DFT-PBEsol gives TaAl5 in P6322 a formation energy per atom of -0.17 eV per atom.
HSE06@PBE gives AlBN2 in Pm (under +3.6% shear between [010] and [100]) a computed direct band gap of 4.468 eV.
PET-OMAD-S (machine-learned potential) gives dolomite-type MgB2SnO6 a cell volume per atom of 9.6 Å³ per atom. As measured, it has a volume of 9.55 Å³/atom (diffraction).
PBEsol+SOC predicts that AlBAs2 in P-4m2 (-1% biaxial strain in the (001) plane) has a reciprocal of the direction-averaged inverse hole effective mass of 0.213 m₀.
DFT (r2SCAN) predicts that VHfB2 in P4/mmm has a Debye temperature (elastic) of 533.3 K.
DFT (r2SCAN) predicts that AlCuTi in P3m1 (lattice parameters set to NiCuAl values) has a computed bandgap of 0.00 eV.
HSE06@PBE predicts that CuPt-ordered InAlP2 in R3m has a computed bandgap of 2.04 eV. Experiment gives Al0.5In0.5P (alloy, F-43m) a smallest direct gap of 2.69 eV (film, 5 K).
BLYP+D3(BJ) predicts that LiNa2Sb in P63mc has a reciprocal of the direction-averaged inverse hole effective mass of 0.325 m₀ and a Na3Sb–Li3Sb mixing energy (P63/mmc endmembers as reference) of 54.40 meV per atom.